First-principles data

We ran DFT (PBEsol) on Ta$_{2}$LiNaO$_{6}$ [R3, no. 146] (uniaxial strain ∥ [1-100]: +1.5%) and found that its lattice constant c is 13.68 Å, its density is 7.084 g/cm³, its mean distance to the nearest neighbour is 1.994 Å, its shortest distance from O to its first shell of neighbours is 1.926 Å, its longest distance from O to its first shell of neighbours is 2.312 Å and its mean transverse strain is -0.286 %.
We ran DFT (PBEsol) on Ti$_{2}$SrBaO$_{6}$ [I4mm, no. 107] (-1% biaxial strain parallel to (100)) and found that its lattice constant c is 7.885 Å, its density is 5.693 g/cm³, its mean distance to the nearest neighbour is 2.088 Å, its shortest distance from Ti to its first shell of neighbours is 1.885 Å, its longest distance from Ti to its first shell of neighbours is 2.058 Å and its strain normal to the (100) plane is 0.571 %.
When SnSi$_{6}$C$_{7}$ [R3m, no. 160] (uniaxial strain ∥ [11-20]: +3%) is calculated with DFT (PBE), the lattice constant c is 54.47 Å, the density is 3.824 g/cm³, the mean distance to the nearest neighbour is 1.908 Å, the shortest distance from C to its first shell of neighbours is 1.852 Å, the longest distance from C to its first shell of neighbours is 2.067 Å and the mean transverse strain is -0.463 %.
We ran DFT (r2SCAN) on Ru$_{7}$B$_{3}$ [P6$_{3}$mc, no. 186] (-1% biaxial strain parallel to (10-10)) and found that its lattice constant c is 4.663 Å, its density is 10.91 g/cm³, its mean distance to the nearest neighbour is 2.126 Å, its shortest distance from Ru to its first shell of neighbours is 2.111 Å, its longest distance from Ru to its first shell of neighbours is 2.204 Å and its strain normal to the (10-10) plane is 0.986 %. When unstrained Ru7B3 (P63mc) is measured, a = 7.467, c = 4.713 Å (single crystal, X-ray diffraction) and the density is 10.789 g/cm³ (X-ray).
When Hf$_{6}$C$_{5}$N [P-3m1, no. 164] is calculated with DFT (r2SCAN) (remark: doubtful), the lattice constant c is 15.97 Å.
We ran DFT (PBEsol) on AlGa$_{2}$N$_{3}$ [P3m1, no. 156] (-1.6% biaxial strain parallel to (10-10)) and found that its lattice constant c is 15.12 Å, its density is 5.330 g/cm³, its mean distance to the nearest neighbour is 1.905 Å, its shortest distance from N to its first shell of neighbours is 1.877 Å, its longest distance from N to its first shell of neighbours is 1.941 Å and its strain normal to the (10-10) plane is 1.056 %.
We ran DFT (PBE) on AuSrAs [P6$_{3}$/mmc, no. 194] (-1.5% biaxial strain parallel to (10-10)) and found that its lattice constant c is 8.477 Å, its density is 7.992 g/cm³, its mean distance to the nearest neighbour is 2.847 Å, its shortest distance from Sr to its first shell of neighbours is 3.340 Å, its longest distance from Sr to its first shell of neighbours is 3.395 Å and its strain normal to the (10-10) plane is 0.921 %.
When Sr2NiCoO6 [P4/mmm] (-2.4% biaxial strain in the (100) plane) is calculated with DFT (PBEsol), the lattice constant c is 3.732 Å, the density is 6.145 g/cm³, the mean distance to the nearest neighbour is 2.011 Å, the shortest distance from Ni to its first shell of neighbours is 1.866 Å, the longest distance from Ni to its first shell of neighbours is 1.890 Å and the strain normal to the (100) plane is 2.063 %.
When Fe$_{2}$MgO$_{4}$ [I4$_{1}$/amd, no. 141] (+1.6% biaxial strain parallel to (100)) is calculated with DFT (PBEsol), the lattice constant c is 8.745 Å, the density is 4.416 g/cm³, the mean distance to the nearest neighbour is 1.989 Å, the shortest distance from Fe to its first shell of neighbours is 1.988 Å, the longest distance from Fe to its first shell of neighbours is 2.079 Å and the strain normal to the (100) plane is -1.448 %. When unstrained Fe2MgO4 (spinel, Fd-3m) is measured, the density is 4.52 g/cm³ (X-ray density).
We ran DFT (PBEsol) on CrTiC$_{2}$ [R-3m, no. 166] (-1.5% biaxial strain parallel to (11-20)) and found that its lattice constant c is 14.21 Å, its density is 5.873 g/cm³, its mean distance to the nearest neighbour is 2.026 Å, its shortest distance from C to its first shell of neighbours is 2.006 Å, its longest distance from C to its first shell of neighbours is 2.106 Å and its strain normal to the (11-20) plane is 0.962 %.
When Pb$_{4}$C$_{3}$Ge [R3m, no. 160] is calculated with rev-vdW-DF2 (remark: doubtful), the lattice constant c is 40.38 Å.
We ran DFT (PBE) on L10 AgAu (+1% biaxial strain parallel to (100)) and found that its lattice constant c is 4.253 Å, its density is 14.03 g/cm³, its mean distance to the nearest neighbour is 2.886 Å, its shortest distance from Ag to its first shell of neighbours is 2.886 Å, its longest distance from Ag to its first shell of neighbours is 2.960 Å and its strain normal to the (100) plane is -0.828 %.
When Ta$_{4}$N$_{5}$ [I4/m, no. 87] (-1% biaxial strain parallel to (110)) is calculated with DFT (PBEsol), the lattice constant c is 4.220 Å, the density is 13.45 g/cm³, the mean distance to the nearest neighbour is 2.088 Å, the shortest distance from N to its first shell of neighbours is 2.063 Å, the longest distance from N to its first shell of neighbours is 2.213 Å and the strain normal to the (110) plane is 0.658 %. In the lab, unstrained Ta4N5 (tetragonal, I4/m) shows a = 6.84, c = 4.241 Å.
When ordered Si$_{0.5}$Ge$_{0.5}$ [P6$_{3}$/mmc, no. 194] (uniaxial strain ∥ [11-20]: +1.2%) is calculated with DFT (PBEsol), the lattice constant c is 12.81 Å, the density is 3.879 g/cm³, the mean distance to the nearest neighbour is 2.374 Å, the shortest distance from Ge to its first shell of neighbours is 2.404 Å, the longest distance from Ge to its first shell of neighbours is 2.477 Å and the mean transverse strain is -0.242 %.
When KO$_{3}$Br [R3m, no. 160] is calculated with DFT (PBE) (remark: doubtful), the lattice constant c is 8.788 Å. Measurements on KO3Br (R3m) find a = 6.015, c = 8.142 Å (KBrO3 type).
We ran DFT (PBEsol) on ordered GaP$_{0.5}$As$_{0.5}$ [P-4m2, no. 115] (+0.5% biaxial strain parallel to (100)) and found that its lattice constant c is 11.13 Å, its density is 4.739 g/cm³, its mean distance to the nearest neighbour is 2.399 Å, its shortest distance from As to its first shell of neighbours is 2.434 Å, its longest distance from As to its first shell of neighbours is 2.441 Å and its strain normal to the (100) plane is -0.265 %.
When Cu2ZnGeSe4 [I-4] (-4.5% biaxial strain in the (100) plane) is calculated with DFT (LDA), the lattice constant c is 10.45 Å, the density is 6.054 g/cm³, the mean distance to the nearest neighbour is 2.334 Å, the shortest distance from Ge to its first shell of neighbours is 2.378 Å, the longest distance from Ge to its first shell of neighbours is 2.378 Å and the strain normal to the (100) plane is 5.556 %. In experiments on unstrained Cu2ZnGeSe4 (tetragonal), the density is 5.48 g/cm³. In experiments on unstrained Cu2ZnGeSe4 (I-4), a = 5.607, c = 11.04 Å (powder XRD).
We ran DFT (PBE) on Ni$_{2}$HfSrSb$_{2}$ [R3m, no. 160] (remark: doubtful) and found that its lattice constant c is 24.41 Å.
We ran DFT (PBEsol) on Co$_{3}$RuSi$_{4}$ [R3, no. 146] (uniaxial strain ∥ [1-100]: -3%) and found that its lattice constant c is 7.869 Å, its density is 7.299 g/cm³, its mean distance to the nearest neighbour is 2.295 Å, its shortest distance from Ru to its first shell of neighbours is 2.334 Å, its longest distance from Ru to its first shell of neighbours is 2.819 Å and its mean transverse strain is 0.908 %.
When Y2Sc4InN7 [R3m] (+1% biaxial strain in the (11-20) plane) is calculated with DFT (PBE), the lattice constant c is 56.73 Å, the density is 5.271 g/cm³, the mean distance to the nearest neighbour is 2.322 Å, the shortest distance from N to its first shell of neighbours is 2.273 Å, the longest distance from N to its first shell of neighbours is 2.423 Å and the strain normal to the (11-20) plane is -0.509 %.
When AlGa$_{5}$InSb$_{7}$ [R3m, no. 160] (+2.4% biaxial strain parallel to (10-10)) is calculated with DFT (PBE), the lattice constant c is 77.98 Å, the density is 4.979 g/cm³, the mean distance to the nearest neighbour is 2.724 Å, the shortest distance from In to its first shell of neighbours is 2.817 Å, the longest distance from In to its first shell of neighbours is 2.907 Å and the strain normal to the (10-10) plane is -1.406 %.
We ran DFT (PBEsol) on ordered In$_{0.5}$Al$_{1.5}$O$_{3}$ [R3, no. 146] (+0.75% biaxial strain parallel to (10-10)) and found that its lattice constant c is 13.44 Å, its density is 5.032 g/cm³, its mean distance to the nearest neighbour is 1.907 Å, its shortest distance from In to its first shell of neighbours is 2.068 Å, its longest distance from In to its first shell of neighbours is 2.292 Å and its strain normal to the (10-10) plane is -0.511 %.
We ran DFT (r2SCAN) on PtCoO2 [R-3m] (-1.5% uniaxial strain along [11-20]) and found that its lattice constant c is 17.88 Å, its density is 11.64 g/cm³, its mean distance to the nearest neighbour is 1.919 Å, its shortest distance from Pt to its first shell of neighbours is 2.004 Å, its longest distance from Pt to its first shell of neighbours is 2.004 Å and its mean transverse strain is 0.393 %. Experimentally, unstrained PtCoO2 (delafossite, R-3m) has a = 2.82, c = 17.8 Å.
When tetragonal TiPbO$_{3}$ [P4mm, no. 99] is calculated with DFT (PBEsol) (remark: doubtful), the lattice constant c is 4.190 Å and the mean distance from the Pb site to its 12 nearest neighbours is 2.843 Å. Experimentally, it has a = 3.9, c = 4.142 Å (tetragonal perovskite, 298 K, X-ray powder diffraction).